Calculations on ScNi2P2 in P-3m1 with GGA-PBEsol yield a resistivity times mean free path, ρλ (in the basal plane) of 11.13 10⁻¹⁶ Ω m², a resistivity times mean free path, ρλ (along c) of 11.12 10⁻¹⁶ Ω m², a Poisson's ratio (Hill average) of 0.322, a longitudinal speed of sound in a polycrystal of 6.448 km/s, a transverse speed of sound in a polycrystal of 3.302 km/s and an elastic Debye temperature of 456.7 K.

With GGA-PBEsol, we obtain for SrLaNS in R3m a lowest optical phonon at the zone centre (negative if imaginary) of 90.55 cm⁻¹, a mean electronic relative permittivity of 7.003, a mean lattice thermal conductivity at 300 K of 5.232 W/(m K), a lattice thermal conductivity across the c axis at 300 K of 5.342 W/(m K), a lattice thermal conductivity along the c axis at 300 K of 5.010 W/(m K) and a mean lattice thermal conductivity at 300 K with a single isotope of each element of 5.248 W/(m K).

With HSE12, we obtain for WIr3 in Pm-3m a volume of 14.3 Å³/atom. Experiment gives WIr3 (P63/mmc) a volume of 14.35 Å³/atom (diffraction).

Calculations on Nb3SnS7Se in P3m1 with LDA yield a density of states within about 0.4 eV of the Fermi level of 0.604 states/eV per atom.

With r²SCAN, we obtain for orthorhombic-I ZrO2 in Pbca a volume of 11.3 Å³/atom. As measured, ZrO2 (P21/c) has a volume of 11.88 Å³/atom (diffraction).

With r²SCAN, we obtain for orthorhombic nickel germanide in Pnma (under uniaxial strain of -1.5% in the [010] direction) a longest distance from Ni to its first shell of neighbours of 2.821 Å and a mean transverse strain of 0.638 %.

Calculations on InY4Zn2Al in R-3m with SG4 yield an energy of formation of -0.43 eV/atom.

With PET-OMat-S (machine-learned potential), we obtain for Li2SiSSe2 in Imm2 a bulk modulus of 34 GPa.

Calculations on InZrAg in P6_3/mmc (lattice fixed to that of MgZrAg) with LDA yield a density of states within about 0.2 eV of the Fermi level of 0.710 states/eV per atom.

With PBEsol+DMFT, we obtain for Ti2AlN in P6_3/mmc a largest lasting moment of a d shell in the paramagnet of 0.096 μB, a largest instantaneous moment of a d shell of 1.552 μB and a mass enhancement of the quasiparticles of 1.166.

Calculations on antiperovskite Co3PdN with M06-SX yield a calculated band gap of 0.00 eV.

With HSE06, we obtain for LuHfZr2 in Cmmm (remark: doubtful: it includes the strain energy of another functional's geometry) an energy of formation of 0.18 eV/atom.